Q: What does r²SCAN+rVV10 give for C14 Laves phase NbFe2 [P63/mmc]?
A: The cohesive energy is 5.57 eV per atom.

Q: What does optB88-vdW give for orthorhombic PbSrO3?
A: The volume is 15.2 Å³/atom.
Measurements on PbSrO3 (Pnma) find a volume of 14.54 Å³/atom (diffraction).

Task: estimate the LDA result for double perovskite Cs2NaFeCl6 [Fm-3m].
Answer: highest phonon at Γ with LO-TO splitting 302 cm⁻¹

Q: What does B3LYP give for MnP-type NiSi?
A: The lattice constant a is 5.173 Å, the lattice constant b is 3.387 Å and the lattice constant c is 5.638 Å.
In experiments on it, a = 5.18, b = 3.34, c = 5.62 Å (diffraction, on the paper's own axes).

Q: What does r²SCANh give for Mg7Si4O14(OH)2 [C2]?
A: The energy of formation is -2.86 eV/atom.

Q: What does r²SCAN+D4 give for spinel Rh2CuS4 [Fd-3m]?
A: The net moment is 0.00 μB/atom.

Q: What does r²SCAN+D4 give for Dy2S3 [Pnma]?
A: The volume is 21.2 Å³/atom.
Experiment gives it a volume of 21.40 Å³/atom (diffraction).

Q: What does vdW-DF3-opt2 give for antifluorite Na2S [Fm-3m]?
A: The bulk modulus is 30 GPa.
As measured, it has a bulk modulus of 49.4 GPa (antifluorite, isothermal, literature value used as model input).

Task: estimate the BLYP result for MgNb2O6 [Pbcn].
Answer: computed least direct gap 3.55 eV
In experiments on it, the optical gap is 4.2 eV (single crystal, 15 K, optical absorption edge).

Task: estimate the r²SCAN+rVV10 with independent particles and HSE06's gap, where absorption reaches 1 per μm result for MnPSe3 [R-3] (after r2SCAN+rVV10 structural relaxation).
Answer: computed optical gap 2.46 eV
As measured, it has a band gap of 2.29 eV (295 K, optical transmission).

Q: What does HSEsol give for zinc-blende ZnS [F-43m]?
A: The lattice constant a is 5.366 Å.
When ZnS (F-43m) is measured, a = 5.41 Å (quoted from Landolt-Börnstein).

Task: estimate the r2SCAN result for hcp Co [P63/mmc].
Answer: cohesive energy 4.67 eV per atom
When it is measured, the cohesive energy is 4.402 eV per atom (enthalpy of atomisation).

Task: estimate the optB86b-vdW result for USi2 [I41/amd] (remark: in its own antiferromagnetic order).
Answer: net moment 0.00 μB/atom

Task: estimate the PBE+D3 result for CuBaB2O5 [C2].
Answer: energy of formation -2.21 eV/atom

Task: estimate the BEEF-vdW result for Mo2S3 [P2_1/m].
Answer: spin moment of Mo 0.00 μB

Task: estimate the r²SCAN+rVV10, corrected for spin-orbit coupling result for Pb5P3O12Cl [P6_3/m].
Answer: energy of formation -2.00 eV/atom

Task: estimate the PBE result for beta-Mo2Bi2O9.
Answer: electronic permittivity 5.18

Q: What does HSE06+D3 give for rocksalt CaS?
A: The energy of formation is -2.49 eV/atom.
When it is measured, the formation enthalpy is -482 kJ/mol (cubic).

Task: estimate the r²SCAN+rVV10, corrected for spin-orbit coupling result for L12 ScPt3 [Pm-3m].
Answer: energy of formation -1.08 eV/atom
When it is measured, the formation enthalpy is -380 kJ/mol.

Task: estimate the r2SCAN result for rhombohedral SbI3 [R-3].
Answer: lattice constant a 7.563 Å and lattice constant c 21.487 Å
Experiment gives it a = 7.47 Å (hR8).

Q: What does HISS give for Na2Ti6O13 [C2/m] (on the r2SCAN structure)?
A: The computed least direct gap is 5.41 eV.
Experimentally, Na2Ti6O13 (C2/m) has a band gap of 3.5 eV (powder).

Task: estimate the r2SCAN result for L12 AlNi3.
Answer: elastic constant C33 276 GPa, elastic constant C44 154 GPa and elastic constant C66 154 GPa
When it is measured, the C44 is 124 GPa (single crystal).

Task: estimate the vdW-DF3-opt2 result for Cu2MgSiS4 [Pmn21].
Answer: computed band gap 1.68 eV
Measurements on it find a band gap of 3.2 eV (orthorhombic).

Q: What does HSEsol give for BiCu3O8Se2Cl [Pmmn]?
A: The computed least direct gap is 3.28 eV.